DFT results

* Y6O8Cl (No. 2), dopant pair: middle: DFT (PBE) unit-cell parameter a 7.158 Å, b lattice parameter 7.318 Å, cell parameter along the c axis 9.622 Å, minimum Cl–Cl separation 3.659 Å
* hcp Ru (No. 194): DFT (PBE) cell volume per atom 13.7 Å³/atom; vs experiment: volume = 13.57 Å³/atom (diffraction)
* HfW2CrN2 (No. 99), (110) surface plane, t_film = 8.6 Å: DFT (PBEsol) (remark: doubtful: it includes the strain energy of another functional's geometry) surface energy γ 2.15 J/m^2
* BaSi2 (No. 62), substitutional indium impurity at the silicon site (site 3 of 3), 1/16 substitution: PBE+D4 (remark: doubtful: it includes the strain energy of another functional's geometry) ΔE_sub 0.58 eV